{"compound": "cristobalite-type aluminium orthophosphate", "space_group": "I-4", "expt.": "AlPO4 (P3121): volume = 12.89 Å³/atom (diffraction)", "method": "PBEsol", "atomic volume [Å³/atom]": 15.8}
{"compound": "ilmenite-type LiNbO3", "space_group": "R-3", "system": "-1% biaxial strain in the (11-20) plane", "expt.": "unstrained LiNbO3 (R-3): volume = 11.26 Å³/atom (diffraction)", "method": "CHGNet 0.3.0 (machine-learned potential)", "atomic volume [Å³/atom]": 11.5}
{"compound": "AuCoO2", "space_group": "P63/mmc", "method": "HSE06", "formation energy per atom [eV per atom]": -0.87}
{"compound": "Fe3Ag3O4", "space_group": "R-3m", "system": "cell parameters taken from Ag3Au3O4", "method": "PBEsol", "electronic DOS in a window of about ±0.2 eV centered on the Fermi energy [states/eV per atom]": 0.743, "spin polarization near the Fermi level [%]": -97.80, "highest spin moment of any atom [μB]": 3.038}
{"compound": "TiNbRu3Al", "space_group": "Amm2", "method": "PBEsol", "formation energy per atom [eV per atom]": -0.63}
{"compound": "Mg2Si2PSb2As", "space_group": "C2", "method": "r2SCAN", "harmonic average of the effective mass of holes over crystal directions [m₀]": 0.241, "highest zone-center phonon frequency of the computed cell [cm⁻¹]": 425.6, "ΔE_mix vs. C2 Mg2Si2PAs3 and C2 Mg2Si2PSb3 [meV per atom]": 24.41}
{"compound": "FrScTe2", "space_group": "P63/mmc", "method": "r2SCAN", "average electron effective mass [m₀]": 0.60}
{"compound": "Ti4Zr", "space_group": "I4/m", "method": "SevenNet-l3i5 (machine-learned potential)", "remark": "doubtful: it relaxed to a cell whose proportions differ from the given one's by over 8%", "min. optical phonon freq. at Γ (imag. as negative) [cm⁻¹]": 98.54}
{"compound": "Cd3GeN", "space_group": "Pm-3m", "method": "r2SCAN", "atomic volume [Å³/atom]": 19.1}
{"compound": "In3GaAs4", "space_group": "Amm2", "method": "PET-MAD-S 1.6+D3(BJ) (machine-learned potential)", "atomic volume [Å³/atom]": 26.6}
{"compound": "SrAuO2", "space_group": "R-3m", "method": "r²SCAN+D3(BJ)-ATM", "computed Eg [eV]": 0.00}
{"compound": "Ta2W2Nb", "space_group": "C2/m", "method": "r2SCAN", "formation energy per atom [eV per atom]": -0.04}
{"compound": "K4CdN2", "space_group": "R-3m", "method": "r2SCAN", "formation energy per atom [eV per atom]": 0.21}
{"compound": "MgY2Al", "space_group": "Fm-3m", "method": "r2SCAN", "elastic stiffness coefficient c44 [GPa]": 63.22, "Hill-averaged Poisson ratio": 0.222, "polycrystalline longitudinal sound velocity [km/s]": 5.357, "polycrystalline transverse sound velocity [km/s]": 3.204, "Debye characteristic temperature from elastic data [K]": 361.2}
{"compound": "InAl4Sb5", "space_group": "Cm", "method": "LDA (VWN)", "computed Eg [eV]": 0.83}
{"compound": "Sn2ZrS2Se4", "space_group": "P-3m1", "system": "on the lattice of Sn2TiS2Se4", "method": "r²SCAN+rVV10", "remark": "without LO-TO splitting", "top zone-centre optical mode [cm⁻¹]": 336}